DFT results

crystal & space group & system & functional & remark & result & measured \\
\hline
Pb5STe4 & I4/mmm & - & r2SCAN meta-GGA & - & effective mass of electrons 0.23 m_e & - \\
ordered Si$_{0.5}$Ge$_{0.5}$ & Pmna, orthorhombic & -3% biaxial strain in the (001) plane & r2SCAN meta-GGA & without LO-TO splitting & maximum zone-center phonon frequency (no LO-TO splitting) 521 cm^-1 & Si0.5Ge0.5 (diamond-type random alloy, Fd-3m): highest zone-centre phonon = 490 cm⁻¹ (film, 300 K, Raman scattering) \\
NbScBa$_{2}$O$_{6}$ & P4/mmm, tetragonal & - & DFT (PBEsol) & doubtful & m$_{h}$* (harmonic average over directions) 1.658 m_e & - \\
Al$_{2}$LuLaO$_{6}$ & R32, rhombohedral & - & rSCAN & - & effective mass of electrons 1.48 m_e & - \\
molybdenum(IV) sulfide & - & nanosheet, -0.8% uniaxial strain in its plane, at right angles to a shortest lattice vector & HSE06@PBE & - & calculated minimum direct energy gap 2.431 eV & - \\
YLuSbBi & R3m, rhombohedral & - & PBEsol+SOC & - & calculated band gap 0.00 eV & - \\
HfLi$_{5}$P$_{3}$ & C2/c, monoclinic & -2.4% biaxial strain in the (001) plane, other dimensions held & CHGNet 0.3.0+D3(BJ) (machine-learned potential) & - & strain energy per atom 8.174 meV atom⁻¹; ⟨σ$_{∥}$⟩ (tension positive) -3.325 GPa & - \\
rocksalt tin monotelluride & Fm$\bar{3}$m, cubic & -1% biaxial strain in the (001) plane & DFT-LDA & - & strain energy per atom 2.899 meV atom⁻¹; ⟨σ$_{∥}$⟩ (tension positive) -1.548 GPa & - \\
InAg & Pm$\bar{3}$m, cubic & - & MACE-MPA-0 (machine-learned potential) & without LO-TO splitting & maximum zone-center phonon frequency (no LO-TO splitting) 86 cm^-1 & - \\
LiBiO2 & R-3m & - & DFT-LDA & - & m$_{h}$* (harmonic average over directions) 1.189 m_e & - \\
AgCu2Al & P-6m2 & - & PET-OMat-S (machine-learned potential) & - & G$_{Hill}$ 38.90 GPa; VRH Young's modulus 104.3 GPa; C$_{11}$ 154.3 GPa; C$_{12}$ 88.15 GPa; C$_{13}$ 73.61 GPa; C$_{33}$ 202.1 GPa & - \\
PtCoFe$_{2}$B$_{2}$ & Cm, monoclinic & - & WC & - & density of states within about 0.2 eV of the Fermi energy 0.796 states/eV per atom; DOS spin polarization near E$_{F}$ -47.50 %; largest atomic spin magnetic moment 2.331 Bohr magnetons & - \\